Calculated properties

## BiAuSe2 in R-3m
DFT-HSE06 results
computed direct band gap: 1.98 eV
computed SOC-corrected band gap: 0.65 eV
computed lowest direct energy gap with spin–orbit effects: 1.21 eV

## PbSmInBr6 in P-31c
DFT-HSE06 results
remark: 4f levels left out
computed direct band gap: 3.78 eV

## BaSe3 in Pc
DFT-HSE06 results
computed direct band gap: 1.55 eV
computed SOC-corrected band gap: 1.50 eV
expt.: BaSe3 (P-421m): smallest direct gap 1.7 eV (powder, optical absorption edge), band gap 1.6 eV (powder, optical absorption edge)

## Fr2NaCrH6 in P-3m1
DFT-HSE06 results
computed direct band gap: 4.72 eV
computed SOC-corrected band gap: 4.71 eV